Computed values

When cubic Y₄CaSrO₈ in #216 (-2.4% biaxial strain in the (001) plane, other dimensions held) is calculated with DFT-HSE06, the theoretical band gap is 5.76 eV.
When cubic SnOs₂Zr in #225 is calculated with DFT-PBEsol, the hole mass (harmonic mean over directions) is 0.128 m_e, the shear modulus (Hill average) is 116.5 GPa, the Young's modulus (Hill average) is 300.3 GPa, the elastic constant C11 is 378.9 GPa and the elastic constant C12 is 165.5 GPa.
When trigonal Co₂Ir in #164 is calculated with DFT-PBEsol, the density of states within about 0.4 eV of the Fermi level is 1.222 states/eV per atom and the largest spin moment on one atom is 1.616 μB.
We ran GFN1-xTB (tight binding) on rhombohedral AlIn₄P₄As in #160 (+1% biaxial strain in the (11-20) plane) and found that its energy relative to the unstrained cell is 1.694 meV/atom and its mean in-plane stress, positive in tension is 1.066 GPa.
When cubic aluminum arsenide in #205 is calculated with DFT-r2SCAN, the bulk modulus is 74 GPa. In experiments on AlAs (zincblende, F-43m), the bulk modulus is 77 GPa.
When W3MoO12 in I4mm is calculated with PBE0 (remark: doubtful), the extinction coefficient at 589 nm is 0.000.
When trigonal CrNb₃Zr₂N₆ in #156 (no spin) is calculated with DFT-r2SCAN (remark: doubtful), the energy relative to the ferromagnetic start is 797.5 meV per Cr atom.
When cubic Co₂LiSi in #225 is calculated with DFT (LDA), the density of states within about 0.2 eV of the Fermi level is 0.606 states/eV per atom and the mean Fermi velocity is 3.711 10⁵ m/s.
We ran SevenNet-l3i5 (machine-learned potential) on YSc5AlN7 in R3m and found that its volume is 11.5 Å³ per atom.
We ran SOGGA on RbKAgAs in P21/m (remark: doubtful: it includes the strain energy of another functional's geometry) and found that its energy of formation is -0.30 eV per atom.
When orthorhombic Zn₃Pb₂S₂Se₃ in #44 is calculated with DFT-HSE06, the theoretical smallest direct gap is 1.611 eV.
We ran PBEsol+U on trigonal NiRbO₆I in #149 (remark: doubtful) and found that its hole mass (harmonic mean over directions) is 3.941 m_e.
We ran HLE16 on hexagonal boron nitride in #187 (+1% uniaxial strain along [1-100]) (remark: doubtful) and found that its mean electron mass is 1.43 electron masses.
We ran DFT-PBEsol on ZnFeO2 in Pmmm and found that its density of states within about 0.4 eV of the Fermi level is 0.685 states/eV per atom, its shear modulus (Hill average) is 55.23 GPa, its Young's modulus (Hill average) is 150.6 GPa, its highest zone-centre vibration of the computed cell is 475.0 cm⁻¹, its largest spin moment on one atom is 3.375 μB and its Poisson's ratio (Hill average) is 0.364.
We ran B1WC on trigonal Zn₄HgCdSe₆ in #156 and found that its theoretical band gap is 1.09 eV.
We ran HISS on tetragonal Bi₂TmO₄Cl in #123 and found that its theoretical band gap is 0.00 eV.
When monoclinic C₁₀H₁₈ in #14 (at 1 GPa) is calculated with TM, the theoretical band gap is 6.21 eV.
We ran DD-r²SCANH on M'-YTaO4 in P2/c (+2.4% shear strain between [010] and [001]) and found that its theoretical smallest direct gap is 7.026 eV. In experiments on unstrained YTaO4 (C2/c), the band gap is 5.0 eV (transmittance).
We ran DFT-r2SCAN on orthorhombic Al₆AgCoRu₂ in #38 and found that its volume is 13.7 Å³ per atom.
We ran DFT-HSE06 on tetragonal germanium diselenide in #122 (at 8 GPa) and found that its change in volume is -22.29 %.
We ran DFT-r2SCAN on rhombohedral InAg₂RhLa₄ in #166 and found that its lattice constant a is 5.389 Å, its lattice constant c is 25.84 Å, its density is 7.580 g/cm³, its mean distance to the nearest neighbour is 3.093 Å, its shortest distance from Ag to its first shell of neighbours is 3.131 Å and its longest distance from Ag to its first shell of neighbours is 4.004 Å.
We ran DFT-r2SCAN on orthorhombic Au₂V in #71 (remark: not the ground state; doubtful: it relaxed to a cell whose proportions differ from the given one's by over 8%) and found that its bulk modulus is 137 GPa.
When orthorhombic ordered Ga₀.₅Al₀.₅Bi in #25 (+1.5% biaxial strain in the (001) plane) is calculated with BEEF-vdW (remark: doubtful), the energy relative to the unstrained cell is 2.445 meV/atom.
When Hg6STe5 in P3m1 is calculated with DFT-PBEsol, the bulk modulus is 43 GPa.